Computed values

According to GW (G0W0 from PBE), AlScYN3 in P3m1, trigonal (-2% equibiaxial strain in (0001)) has a calculated band gap of 0.92 eV.
At the HSE06@PBE level, cubic SrF2 in Fm-3m (at 12 GPa) shows a calculated band gap of 9.87 eV.
According to PBEsol, Rb in Im-3m, cubic (at a pressure of 1.5 GPa) has a calculated band gap of 0.00 eV. Experiment gives Rb (Im-3m) at ambient pressure a band gap of 0 eV (a metal, no gap).
At the PBEsol level, HfTiCO in P4/mmm, tetragonal shows a calculated band gap of 0.00 eV.
At the LDA level, SrCuP in P63/mmc shows a calculated band gap of 0.00 eV.
At the PBE0@PBE level, ZrSiC2 in R3m, rhombohedral (at a pressure of 20 GPa) shows a calculated band gap of 2.33 eV.
According to PBE, Ga2PSb in P3m1 (on the lattice of In2PSb) has a calculated band gap of 0.00 eV.
At the HSE06@PBE level, AlAs shows a calculated band gap of 2.10 eV. Measurements on it find a band gap of 2.15 eV (300 K).
According to HSE06@PBE, GaInO3 II (under uniaxial strain of -1.6% in the [0001] direction) has a calculated band gap of 3.17 eV. When unstrained GaInO3 (β-Ga2O3 type, C2/m) is measured, the band gap is 3.3 eV (approximate).
According to GW (G0W0 from PBE), rock-salt KI (at a pressure of 1 GPa) has a calculated band gap of 6.18 eV. Measurements on KI (rocksalt, Fm-3m) at ambient pressure find a band gap of 6.3 eV (80 K, direct, Γ15(3/2)-Γ1 interband threshold, optical absorption).
At the PBE0 level, AlGaScN3 in P3m1, trigonal shows a calculated band gap of 3.33 eV.
According to mBJ, LiF has a calculated band gap of 12.32 eV. As measured, it has a band gap of 14.2 eV.